Calculated properties

Compound	Space group	Case	observed	Functional	Remark	Calculated smallest direct gap [eV]
calcium sulphate (CaSO4)	Pmn2_1, #31	-	-	PBE	-	6.420
PbGeCl4	R-3m, #166	-	-	PBE0@PBE	-	4.916
Al2AsSb	P-4m2, #115	-	-	RPBE+D3	-	0.787
zinc-blende SiGe	F-43m	-	-	PW91	-	1.141
CdZn5S6	P3m1, #156	P = 1.5 GPa	-	GLLB-SC	-	3.032
Ba2LiScO4	P4/mmm, #123	-	-	HSE06	-	3.193
AlBP2	P-4m2, #115	-	-	GW (G₀W₀@PBEsol)	-	1.486
HgGeSe2	Pmn2_1, #31	biaxially strained by +2.4% in the (001) plane	-	GW (G₀W₀@PBE)	-	0.831
LiAlO2	P63/mmc	-	-	vdW-DF-C09	-	3.745
Sr3ZrSn2O9	Cmmm, #65	biaxially strained by +1% in the (010) plane	-	PBE	-	2.740
FeSi-type RuGe	-	biaxially strained by +2% in the (111) plane	unstrained RuGe (B20 cubic, P213): band gap = 0.15 eV (ceramic, electrical resistivity)	HSE06	doubtful: the step to a band edge, which was taken from another method's bands, may not hold here	0.647
Ga2AlN3	P3m1, #156	-	Ga2AlN3 (alloy, P63mc): band gap = 4.09 eV (film, photoluminescence peak)	revPBE	-	1.965